MoPt2 (space group Immm) was studied in r2SCAN meta-GGA, where its atomic volume equals 15 Å³ per atom. In experiments on it, the volume is 15.06 Å³/atom (diffraction).

Within HSE06 hybrid DFT, CuCdAlTe$_3$ (space group No. 8) is found to have a calculated E$_g$^dir of 1.47 eV, a calculated energy gap including spin-orbit interaction of 1.32 eV, a density of 5.40 g/cm^3 and an energy relative to the most stable decomposition products of 19 meV/atom.

Hg$_2$Cd$_2$TeSe$_3$ (space group No. 5) was studied in r²SCAN+rVV10, where its bulk modulus equals 50 GPa.

Within r2SCAN meta-GGA, LiCrPO4 (space group P21/m) is found to have a first peak position above the first inflection point of 4.0 eV.

Nb$_5$Te$_4$ (space group No. 87) was studied in r2SCAN meta-GGA, where its density equals 7.52 g/cm^3, its energy relative to the most stable decomposition products equals -2 meV/atom, its energy of cohesion equals 5.04 eV atom⁻¹ and its electronic density of states at the Fermi level N(E$_F$) equals 0.26 per eV per atom.

Within r²SCAN+D4, Tb$_2$CF$_2$ (space group No. 164) is found to have an atomic volume of 15 Å³ per atom.

Within r2SCAN meta-GGA, a (31-1) slab of Sc$_3$Se$_2$S$_2$ (space group No. 12) is found to have a vacuum work function of 3.8 eV.

Mn3Ga4 (space group C2/m) was studied in r2SCAN meta-GGA, where its bulk modulus equals 78 GPa.